crystal  symmetry  lab value  method  volume [Å³ per atom]
cesium potassium beryllium oxide Cs$_2$K$_4$Be$_2$O$_5$  #12  -  DFT (r2SCAN)  18.4
intermetallic Cr$_2$FePt$_9$  #123  -  DFT (r2SCAN)  14.8
radium molybdenum fluoride Ra$_2$MoF$_8$  #12  -  r2SCAN+U  19.6
LaYZn2Ga2  P-3m1  -  DFT (r2SCAN)  21.7
yttrium niobium germanide Y$_2$Nb$_3$Ge$_4$  #14  -  DFT (r2SCAN)  18.9
P4O6S  P21/c  -  r2SCAN+rVV10  15.9
intermetallic ZrTa$_2$Nb$_2$  #166  -  DFT (r2SCAN)  18.9
intermetallic Ta$_2$RuRh  #139  -  DFT (r2SCAN)  15.7
ZrTiFe2  P4/mmm  -  DFT (r2SCAN)  15.2
intermetallic BaLa$_4$Al$_5$  #123  -  DFT (r2SCAN)  29.2
intermetallic Sc$_3$Ni$_6$Zn$_2$  #229  -  DFT (r2SCAN)  14.2
yttrium antimonide Y$_5$Sb$_3$  #62  -  r2SCAN+rVV10  28.0
C$_{14}$H$_{26}$MnO$_{20}$S$_2$  #2  -  r2SCAN+U+rVV10  9.2
intermetallic W$_2$MnNi$_9$  #123  -  DFT (r2SCAN)  11.6
cesium beryllium tin selenide Cs$_2$BeSnSe$_4$  #70  -  r2SCAN+rVV10  33.3
silver antimonide Ag$_3$Sb  #59  volume = 19.03 Å³/atom (diffraction)  DFT (r2SCAN)  19.5
intermetallic CrMn$_2$Rh$_9$  #123  -  DFT (r2SCAN)  13.7
intermetallic Mg$_3$RhIn  #12  -  DFT (r2SCAN)  20.3
intermetallic SrCu$_4$Ag  #65  -  DFT (r2SCAN)  16.8
cerium actinium sulfide CeAcS$_3$  #62  -  r2SCAN+rVV10  25.8
K2CoF6  Fm-3m  -  r2SCAN+U  14.6
Y4Zn2InAl  R-3m  -  DFT (r2SCAN)  23.9
intermetallic CaAg$_2$  #74  volume = 23.05 Å³/atom (diffraction)  DFT (r2SCAN)  23.0
strontium rhodium copper germanide Sr$_2$RhCu$_3$Ge$_4$  #115  -  DFT (r2SCAN)  18.5